Mg2Ta2O7 (P-1, No. 2), (010) surface, 10.3 Å slab by GGA-PBEsol => EA 2.63 eV
bismuth oxytelluride (I4/mmm, No. 139), I-on-Te substitution (ITe), 1 in every 5 substituted by HSE => calculated widest DOS gap near the Fermi level E_F 0.588 eV, calculated HOMO-LUMO gap 0.000 eV
ordered Zr0.5Ti0.5Se2 (P2/m, No. 10), Ge-on-Se substitution (GeSe) (next to 2 Ti and 1 Zr), 1 in every 16 substituted by HSE06+D3(BJ) (remark: doubtful: it includes the strain energy of another functional's geometry) => substitution energy 3.43 eV
Al5N3As2 (C2) by GGA-PBEsol => mean atomic volume 14.3 Å3/atom
Cd3SnS2TeSe (Pmm2, No. 25) by HSE (remark: doubtful: it includes the strain energy of another functional's geometry) => mixing energy relative to Cd3SnS2Se2 and Cd3SnS2Te2 in the Pmm2 structure 9.098 meV/atom
CsTlTe (P3m1, No. 156) by RS-DDH => calculated widest DOS gap near the Fermi level E_F 2.573 eV, calculated HOMO-LUMO gap 2.573 eV
Ba2Zn3In2 (C2/m) by BEEF-vdW => DOS near E_F (about ±0.4 eV) 0.734 states/eV per atom
zirconium(IV) telluride (C2/m, No. 12) by HSE => E_f -0.99 eV per atom; vs experiment: ZrTe2 (P-3m1): formation enthalpy = -294.1 kJ/mol (powder, 298.15 K, fluorine combustion calorimetry)